First-principles data

Within GGA-PBE, ordered Sn$_{0.5}$Si$_{0.5}$O$_{2}$ in P2, no. 3 is found to have an average volume per atom of 15.9 Å³ per atom.
Within GGA-PBEsol, PdPb$_{2}$ in I4/mcm, no. 140 is found to have an average volume per atom of 22.9 Å³ per atom. Measurements on it find a volume of 22.95 Å³/atom (diffraction).
Within GGA-PBE, SrNi$_{2}$As$_{2}$ in I4/mmm, no. 139 (ε$_{biax}$ = +2% in the (001) plane) is found to have an average volume per atom of 18.4 Å³ per atom.
Within DFT-LDA, YScIn2N4 in P-1 is found to have an average volume per atom of 12.4 Å³ per atom.
ordered Pd$_{2}$Si$_{0.25}$Ge$_{0.75}$ in P$\bar{6}$m2, no. 187 was studied in GGA-PBE, where its average volume per atom equals 15.2 Å³ per atom.
Within PBE+D3, ordered GeS$_{1.75}$Se$_{0.25}$ in P3m1, no. 156 (ε$_{biax}$ = +2% in the (0001) plane) is found to have an average volume per atom of 20.8 Å³ per atom.
Within PBE+D3(BJ), Zn$_{2}$Sc$_{2}$S$_{5}$ in P$\bar{3}$m1, no. 164 is found to have an average volume per atom of 18.5 Å³ per atom.
In$_{2}$GaAlAs$_{4}$ in Pmm2, no. 25 (ε$_{biax}$ = +1.5% in the (100) plane) was studied in GGA-PBE, where its average volume per atom equals 27.1 Å³ per atom.
SiC$_{7}$ in P$\bar{4}$3m, no. 215 (ε$_{biax}$ = +2.4% in the (001) plane) was studied in GFN1-xTB (tight binding), where its average volume per atom equals 7.2 Å³ per atom.
alpha-Sn in Fd-3m was studied in revTPSS, where its average volume per atom equals 35.0 Å³ per atom. Experiment gives it a volume of 34.19 Å³/atom (diffraction).
Within GGA-PBEsol, Mg$_{3}$MnO$_{4}$ in Pm$\bar{3}$m, no. 221 (ε$_{biax}$ = +1% in the (001) plane) is found to have an average volume per atom of 9.8 Å³ per atom.
zircon GdVO$_{4}$ (ε$_{biax}$ = -2% in the (110) plane) was studied in GGA-PBE, where its average volume per atom equals 13.9 Å³ per atom. In the lab, unstrained GdVO4 (I41/amd) shows a volume of 13.86 Å³/atom (293 K, diffraction).
Within rSCAN, α-LiAlO$_{2}$ in R$\bar{3}$m, no. 166 is found to have an average volume per atom of 7.9 Å³ per atom. Measurements on LiAlO2 (P41212) find a volume of 10.52 Å³/atom (diffraction).
Within PET-MAD-S 1.6 (machine-learned potential), Sr2AlTaO6 in P4/mmm (+0.5% uniaxial strain along [100]) is found to have an average volume per atom of 12.0 Å³ per atom.
Al$_{4}$PAsSb$_{2}$ in I$\bar{4}$, no. 82 was studied in DFT-LDA, where its average volume per atom equals 24.7 Å³ per atom.
In$_{2}$GaAlN$_{4}$ in P3m1, no. 156 was studied in PET-MAD-S 1.6 (machine-learned potential), where its average volume per atom equals 13.2 Å³ per atom.